DFT results

When Ga on the Si site (Ga_Si) in NbSiC2 (space group P6_3mc) (on 1 of 8 sublattice sites) is calculated with RPBE, the mean density of states in a window of roughly ±0.4 eV centred on E_F is 0.375 states/eV per atom.
When fcc Ni is calculated with PBEsol, the mean density of states in a window of roughly ±0.4 eV centred on E_F is 1.487 states/eV per atom, the spin polarisation in the vicinity of the Fermi level is -69.94 % and the largest local magnetic moment (spin contribution) is 0.683 μB. In the lab, Ni (Fm-3m) shows an ordered moment of 0.6 μB (for Ni, reduced to saturation at 0 K).
We ran LDA on Mg4P2Se (space group P4/mmm) and found that its mean density of states in a window of roughly ±0.4 eV centred on E_F is 0.391 states/eV per atom.
We ran r²SCAN+rVV10 on NbW3Se4Te4 (space group Pm) (remark: doubtful) and found that its mean density of states in a window of roughly ±0.4 eV centred on E_F is 0.294 states/eV per atom.
We ran AM05 on a neutral vacancy on the Ni sublattice (V_Ni) in KNi2Se2 (space group I4/mmm) (simulation box of 25 atoms) and found that its mean density of states in a window of roughly ±0.4 eV centred on E_F is 1.071 states/eV per atom.
We ran RPBE on a neutral vacancy on the Ta sublattice (V_Ta) in ordered Ta0.25Nb0.75C (space group P-6m2) (simulation box of 32 atoms) (remark: doubtful: the average over energy may be far from the value at the Fermi level itself, and can even change the other way) and found that its mean density of states in a window of roughly ±0.4 eV centred on E_F is 0.343 states/eV per atom.
When Al on the Sn site (Al_Sn) (9-fold site) in NaSn5 (space group P-42_1m) (on 1 of 20 sublattice sites) is calculated with r2SCAN, the mean density of states in a window of roughly ±0.4 eV centred on E_F is 0.188 states/eV per atom.
We ran LDA+SOC on NbW2ReS8 (space group Pmm2) and found that its mean density of states in a window of roughly ±0.4 eV centred on E_F is 0.369 states/eV per atom.
We ran PBE on a neutral In-on-Ag antisite in phi-AgIn2 (space group I4/mcm) (24-atom cell) and found that its mean density of states in a window of roughly ±0.4 eV centred on E_F is 0.411 states/eV per atom.
When As on the Se site (As_Se) (next to 1 Hg and 5 Sn) in SnHgSeTe (space group Pm) (-1.6% equibiaxial strain parallel to (100), a {100} plane of the underlying tetragonal lattice, As doping level 25%) is calculated with rev-vdW-DF2, the mean density of states in a window of roughly ±0.4 eV centred on E_F is 0.386 states/eV per atom.
We ran PBE on the neutral Ga self-interstitial (Ga_i) in Ga-I (simulation box of 32 atoms) and found that its mean density of states in a window of roughly ±0.4 eV centred on E_F is 0.297 states/eV per atom.
When a neutral Si-on-Pd antisite in PdNiSi4 (space group R-3m) (24-atom cell) is calculated with WC, the mean density of states in a window of roughly ±0.4 eV centred on E_F is 0.312 states/eV per atom.
When a neutral vacancy on the Ti sublattice (V_Ti) in TiMoS2Te2 (space group P3m1) (simulation box of 24 atoms) is calculated with LDA, the mean density of states in a window of roughly ±0.4 eV centred on E_F is 0.266 states/eV per atom.
When vanadium on the Nb site (site 1 of 2) in Nb3Sb (space group P4_2/mmc) (1-in-24 doping, with -2.4% equibiaxial strain parallel to (001)) is calculated with LDA, the mean density of states in a window of roughly ±0.4 eV centred on E_F is 0.570 states/eV per atom.
When a neutral H interstitial defect (H_i) in bcc Nb (simulation box of 32 atoms) is calculated with PBE (remark: doubtful), the mean density of states in a window of roughly ±0.4 eV centred on E_F is 1.318 states/eV per atom.
We ran WC on Ge substituting for P in In4NP2Sb (space group P-4m2) (1 in 8) and found that its mean density of states in a window of roughly ±0.4 eV centred on E_F is 0.147 states/eV per atom.
We ran r2SCAN on Mn on the Cu site (Mn_Cu) in Cu2TlTe2 (space group I4/mmm) (on 1 of 10 sublattice sites) and found that its mean density of states in a window of roughly ±0.4 eV centred on E_F is 0.357 states/eV per atom, its spin polarisation in the vicinity of the Fermi level is 4.95 %, its cell spin magnetic moment is 4.09 μB and its largest local magnetic moment (spin contribution) is 4.098 μB.
When Cd on the Al site (Cd_Al) in ScAl (space group R-3m) (1-in-16 doping, with +4.5% equibiaxial strain parallel to (111)) is calculated with RPBE, the mean density of states in a window of roughly ±0.4 eV centred on E_F is 0.588 states/eV per atom.
We ran PBEsol+SOC on In on the Pb site (In_Pb) in Cu3Au-type NaPb3 (dopant: In, 16.7%) and found that its mean density of states in a window of roughly ±0.4 eV centred on E_F is 0.444 states/eV per atom.
When Ta3Al5 (space group P4/mmm) is calculated with PBE, the mean density of states in a window of roughly ±0.4 eV centred on E_F is 0.450 states/eV per atom.
We ran r²SCAN+SOC on a neutral vacancy on the Cu sublattice (V_Cu) in Y2InCu (space group P4/mmm) (simulation box of 32 atoms) and found that its mean density of states in a window of roughly ±0.4 eV centred on E_F is 0.747 states/eV per atom.
We ran LAK on Hf3NbN4 (space group Pm-3m) and found that its mean density of states in a window of roughly ±0.4 eV centred on E_F is 0.384 states/eV per atom.
When Zr on the Ta site (Zr_Ta) (site 2 of 2) in Ta2NbWC4 (space group P3m1) (on 1 of 8 sublattice sites) is calculated with PBE, the mean density of states in a window of roughly ±0.4 eV centred on E_F is 0.239 states/eV per atom.
When ordered Sn1.5Ge0.5C (space group P3m1) is calculated with PBE, the mean density of states in a window of roughly ±0.4 eV centred on E_F is 0.191 states/eV per atom.
When HfNb3O8 (space group Pmmm) is calculated with PBE+U, the mean density of states in a window of roughly ±0.4 eV centred on E_F is 0.446 states/eV per atom.
When N substituting for O in PtCoO2 (space group R-3m) (7.14% N) is calculated with PBEsol (remark: doubtful), the mean density of states in a window of roughly ±0.4 eV centred on E_F is 0.327 states/eV per atom.
When Al on the Si site (Al_Si) (site 4 of 5) in ordered TiGe0.25Si1.75 (space group C2) (dopant: Al, 4.76%) is calculated with PBE, the mean density of states in a window of roughly ±0.4 eV centred on E_F is 0.373 states/eV per atom.
When Ti3AlC2 (space group P63/mmc) is calculated with LAK, the mean density of states in a window of roughly ±0.4 eV centred on E_F is 0.295 states/eV per atom.
We ran PBEsol on Hf5ZrAlGaN2 (space group Cm) and found that its mean density of states in a window of roughly ±0.4 eV centred on E_F is 0.508 states/eV per atom and its E_mix (ref. Hf5ZrAl2N2 and Hf5ZrGa2N2, both Cm) is 0.566 meV/atom.
We ran PBE+D3(BJ) on HfSnS4 (space group C2/m) and found that its mean density of states in a window of roughly ±0.4 eV centred on E_F is 0.098 states/eV per atom.
We ran optB86b-vdW on CuAl2O4 (space group Fd-3m) (remark: doubtful) and found that its mean density of states in a window of roughly ±0.4 eV centred on E_F is 0.452 states/eV per atom and its spin polarisation in the vicinity of the Fermi level is -75.65 %.
We ran r²SCAN+rVV10 on TaWS2Se2 (space group P3m1) (remark: doubtful) and found that its mean density of states in a window of roughly ±0.4 eV centred on E_F is 0.325 states/eV per atom.